Neutral antisite Si on the Ge sublattice (Si_Ge) in GeN₄Si₂ (No. 9) (28-atom cell) was studied in HSE06@PBE, where its computed widest gap near the Fermi level equals 4.745 eV and its computed gap between filled and empty levels equals 4.745 eV. A Zn atom occupying a Cd lattice site (Zn_Cd) (site 2 of 5) in Cd₅MgSe₅Te (No. 8) (1 in 15) was studied in revPBE, where its computed widest gap near the Fermi level equals 0.798 eV and its computed gap between filled and empty levels equals 0.798 eV. A neutral Li interstitial in LiF (Fm-3m) (54-atom cell) was studied in PBE+D3(BJ), where its computed widest gap near the Fermi level equals 8.736 eV and its computed gap between filled and empty levels equals 0.000 eV. When undoped LiF (Fm-3m) is measured, the band gap is 14.2 eV. Within HSE06@PBE, neutral antisite Ge on the Si sublattice (Ge_Si) in ordered Si₀.₅Ge₀.₅ (No. 194) (32-atom cell) is found to have a computed widest gap near the Fermi level of 0.914 eV and a computed gap between filled and empty levels of 0.914 eV. In experiments on Si0.5Ge0.5 (alloy, amorphous), the optical gap is 1.43 eV (film, hydrogenated a-Si,Ge:H, about 50 at.% Ge, magnetron sputtered, Tauc plot). Within LDA, a neutral vacancy on the Mg sublattice (V_Mg) (site 1 of 2) in BiMg₂O₁₂Sb₃ (No. 35) (36-atom cell) (remark: doubtful: the moment doesn't fit the electron count, so bands are partly filled on this k-mesh) is found to have a computed widest gap near the Fermi level of 0.479 eV and a computed gap between filled and empty levels of 0.000 eV. A F atom occupying an O lattice site (F_O) (site 2 of 6) in O₉Pb₃Ti₂Zr (No. 25) (1 in 18) was studied in HSE06, where its computed widest gap near the Fermi level equals 2.831 eV and its computed gap between filled and empty levels equals 0.000 eV. Within PBE0, a neutral vacancy on the N sublattice (V_N) (site 1 of 2) in β-N₄Si₃ (28-atom cell) (remark: doubtful) is found to have a computed widest gap near the Fermi level of 1.965 eV, a net spin moment of the cell of 0.000 μB and a largest spin moment on one atom of 0.000 μB. Experiment gives undoped N4Si3 (amorphous) a band gap of 5.0 eV (approximate value). ordered In₀.₅Al₀.₅N (No. 156) was studied in TASK, where its computed widest gap near the Fermi level equals 1.502 eV and its computed gap between filled and empty levels equals 1.502 eV. Experimentally, In0.5Al0.5N (alloy, wurtzite, P63mc) has an optical gap of 2.56 eV (film, sputtered on sapphire, degenerate n-type 10^20-10^21 cm-3, Burstein-Moss shifted). Neutral antisite Sn on the Si sublattice (Sn_Si) (site 6 of 9) in ordered Sn₀.₁Si₀.₉ (No. 8) (30-atom cell) was studied in HSEsol, where its computed widest gap near the Fermi level equals 0.431 eV and its computed gap between filled and empty levels equals 0.431 eV. Within r2SCAN, Sr substituting for La in LaN3O6 (R3m) (1 in 5) is found to have a computed widest gap near the Fermi level of 2.607 eV and a computed gap between filled and empty levels of 0.000 eV. Al substituting for Pb (site 2 of 2) in Pb3SSe2 (C2/m) (1 in 15) was studied in r2SCAN, where its computed widest gap near the Fermi level equals 0.781 eV and its computed gap between filled and empty levels equals 0.000 eV. Within HSEsol, neutral antisite Ge on the Si sublattice (Ge_Si) in ordered MgGe₀.₅Si₀.₅O₃ (No. 146) (40-atom cell) is found to have a computed widest gap near the Fermi level of 6.086 eV and a computed gap between filled and empty levels of 6.086 eV. Within LDA, a Se atom occupying an As lattice site (Se_As) in CuAu-ordered GaP₀.₅As₀.₅ (12.5% Se) is found to have a computed widest gap near the Fermi level of 0.904 eV and a computed gap between filled and empty levels of 0.000 eV. In experiments on undoped GaP0.5As0.5 (alloy, F-43m), the band gap is 2.0 eV (300 K). Within TPSS, a C atom occupying a N lattice site (C_N) in ClNSr₂ (No. 166) (1 in 7) is found to have a computed widest gap near the Fermi level of 1.172 eV and a computed gap between filled and empty levels of 0.000 eV. Within HSE06, In4AlGaN6 (Cm) is found to have a computed widest gap near the Fermi level of 1.368 eV and a computed gap between filled and empty levels of 1.368 eV. Within HSEsol, a neutral vacancy on the Sc sublattice (V_Sc) (site 3 of 3) in ordered YSc₁.₅In₀.₅N₃ (No. 6) (36-atom cell) (remark: doubtful: the moment doesn't fit the electron count, so bands are partly filled on this k-mesh) is found to have a computed widest gap near the Fermi level of 1.976 eV, a computed gap between filled and empty levels of 0.000 eV, a net spin moment of the cell of 2.75 μB and a largest spin moment on one atom of 0.581 μB. Within HSE06, ordered CdZnSi₀.₅Ge₀.₅S₄ (No. 12) (remark: doubtful) is found to have a computed widest gap near the Fermi level of 0.966 eV. Neutral antisite Cd on the Mg sublattice (Cd_Mg) (site 1 of 2) in CdMg₂O₆Zn₃ (No. 156) (36-atom cell) was studied in PBE, where its computed widest gap near the Fermi level equals 0.641 eV and its computed gap between filled and empty levels equals 0.641 eV. Ga substituting for Hg in AgCuHgI4 (P222) (1 in 4) was studied in WC, where its computed widest gap near the Fermi level equals 0.963 eV and its computed gap between filled and empty levels equals 0.000 eV. Within HSE06@PBE, a neutral vacancy on the O sublattice (V_O) (3-fold site) in LaO₃Y (No. 156) (30-atom cell) is found to have a computed widest gap near the Fermi level of 3.955 eV and a computed gap between filled and empty levels of 1.789 eV. ordered W₀.₅Mo₀.₅Se₂ (No. 187) was studied in HSE06 (remark: doubtful: the step to a band edge, which was taken from another method's bands, may not hold here), where its computed widest gap near the Fermi level equals 1.405 eV and its computed gap between filled and empty levels equals 1.405 eV. Experimentally, W0.5Mo0.5Se2 (monolayer, P63/mmc) has an optical gap of 1.65 eV (monolayer, 12 K, photoluminescence). Within PBE+U, BiLi₂NbO₆ (No. 146) is found to have a computed widest gap near the Fermi level of 2.055 eV and a computed gap between filled and empty levels of 1.640 eV. Within r2SCANh, 2H-GaS is found to have a computed widest gap near the Fermi level of 2.348 eV and a computed gap between filled and empty levels of 2.348 eV. Measurements on it find a band gap of 2.5 eV. Within PBE, a Ga atom occupying a Si lattice site (Ga_Si) (site 7 of 13) in ordered Ge₀.₁₈₇₅Si₀.₈₁₂₅ (No. 6) (3.85% Ga) is found to have a computed widest gap near the Fermi level of 0.370 eV and a computed gap between filled and empty levels of 0.000 eV. A neutral vacancy on the In sublattice (V_In) (site 3 of 3) in AlIn₅P₆ (No. 115) (24-atom cell) was studied in HSE06, where its computed widest gap near the Fermi level equals 1.204 eV and its computed gap between filled and empty levels equals 0.000 eV. Within PBE, a neutral vacancy on the Cd sublattice (V_Cd) in perovskite CdCsF₃ (35-atom cell) is found to have a computed widest gap near the Fermi level of 3.771 eV and a computed gap between filled and empty levels of 0.000 eV. Within PBEsol, a Ga atom occupying a Sn lattice site (Ga_Sn) in CsI₆RbSn (No. 216) (1 in 4) (remark: doubtful: the result may have an error that comes from the set-up or the analysis) is found to have a computed widest gap near the Fermi level of 0.363 eV. Within PBE0@PBE, neutral antisite Hf on the Zr sublattice (Hf_Zr) in ordered Hf₀.₅Zr₀.₅O₂ (No. 7) (24-atom cell) is found to have a computed widest gap near the Fermi level of 6.824 eV and a computed gap between filled and empty levels of 6.824 eV. Within PBEsol, S substituting for N (next to 6 Sc) in Sc2InN3 (P-3m1) (1 in 12) is found to have a computed widest gap near the Fermi level of 0.815 eV and a computed gap between filled and empty levels of 0.000 eV. Within PBE, a S atom occupying a F lattice site (S_F) (site 4 of 4) in Al₂F₉Ga (No. 65) (1 in 18) is found to have a computed widest gap near the Fermi level of 2.097 eV and a computed gap between filled and empty levels of 0.406 eV. zinc-blende CSn was studied in LDA, where its computed widest gap near the Fermi level equals 0.951 eV and its computed gap between filled and empty levels equals 0.951 eV. Within HSE06@PBE, neutral antisite Si on the C sublattice (Si_C) in 2H-CSi (No. 186) (36-atom cell) is found to have a computed widest gap near the Fermi level of 2.439 eV and a computed gap between filled and empty levels of 2.439 eV. Experimentally, undoped CSi (2H, P63mc) has a band gap of 3.33 eV (indirect).